| formula | symmetry | system | lab value | method | V/N [Å³/atom] |
|---|---|---|---|---|---|
| AgInTe2 (silver indium ditelluride) | I-42d | at 1 GPa | AgInTe2 (I-42d) at ambient pressure: volume 33.02 Å³/atom (diffraction) | HISS | 33 |